DFT (PBEsol) gives orthorhombic BaAg2Sn2 (Fmmm) a cell volume per atom of 26 Å³ per atom. When BaAg2Sn2 (I4/mmm) is measured, the volume is 26.26 Å³/atom (diffraction).
DFT (PBEsol) gives La3YO (Pm-3m) a cell volume per atom of 26 Å³ per atom.
HSE06 hybrid DFT gives orthorhombic Li5AgCu4 (Cmmm) a cell volume per atom of 14 Å³ per atom.
OFR2 gives rhombohedral BaPdZn2 (R-3m) ((0001) biaxial strain, ε = +2.4%) a cell volume per atom of 24 Å³ per atom.
r2SCAN meta-GGA predicts that orthorhombic Pd6CuAu2Zn3 (Cmmm) has a cell volume per atom of 15 Å³ per atom.
r2SCAN+SOC gives rhombohedral Y2Cu3Si (R-3m) a cell volume per atom of 17 Å³ per atom.
DFT (PBEsol) predicts that hexagonal ordered Ba0.5Sr0.5Cu2 (P6/mmm) has a cell volume per atom of 22 Å³ per atom.
r2SCAN+rVV10 gives monoclinic K3Y2LuTe6 (C2/m) a cell volume per atom of 35 Å³ per atom.
MS0 gives CsAsF4 (C2) a cell volume per atom of 22 Å³ per atom. Measurements on CsAsF4 (P21) find a volume of 21.10 Å³/atom (diffraction).
optPBE-vdW predicts that orthorhombic GaAlB2Sb4 (Pmm2) ((001) biaxial strain, ε = +2%) has a cell volume per atom of 25 Å³ per atom.
HSE06 hybrid DFT gives InGa5Al2O12 (P1) a cell volume per atom of 10 Å³ per atom.
SCAN gives cubic V6IrGe (Pm-3) a cell volume per atom of 13 Å³ per atom.
r2SCAN+SOC gives monoclinic Nb6C2ON3 (Cm) ((001) biaxial strain, ε = +1.2%) a cell volume per atom of 12 Å³ per atom.
r2SCAN+D3(BJ) predicts that Mg2GeO4 (Imma) has a cell volume per atom of 10 Å³ per atom. As measured, Mg2GeO4 (Fd-3m) has a volume of 10.01 Å³/atom (diffraction).
r2SCAN meta-GGA gives Sc5InN6 (P2/m) a cell volume per atom of 12 Å³ per atom.
DFT (PBEsol) gives orthorhombic Ru2CuAl3 (Cmmm) a cell volume per atom of 13 Å³ per atom.
MS1 predicts that monoclinic ZnInAlSe2S2 (C2) has a cell volume per atom of 25 Å³ per atom.
DFT (PBEsol) predicts that cubic AlTe (Fm-3m) has a cell volume per atom of 24 Å³ per atom.
PET-MAD-S 1.6 (machine-learned potential) gives tetragonal Sr4PbS5 (I4/mmm) a cell volume per atom of 27 Å³ per atom.
r2SCAN+rVV10 predicts that hexagonal BN (uniaxial strain ε = +3.6% along [1-100]) has a cell volume per atom of 9 Å³ per atom. In experiments on unstrained BN (P63/mmc), the volume is 9.04 Å³/atom (diffraction).
DFT (PBEsol) gives rhombohedral Na2CaGeCl6 (R3) a cell volume per atom of 25 Å³ per atom.
MACE-MPA-0+D3(BJ) (machine-learned potential) predicts that rhombohedral MgAcGeBr (R-3m) has a cell volume per atom of 29 Å³ per atom.
DFT (PBEsol) gives Sr2AuAs (Fm-3m) a cell volume per atom of 27 Å³ per atom.
vdW-DF3-opt2 predicts that hexagonal ZrAl2 (P6/mmm) (uniaxial strain ε = -1.5% along [1-100]) has a cell volume per atom of 18 Å³ per atom.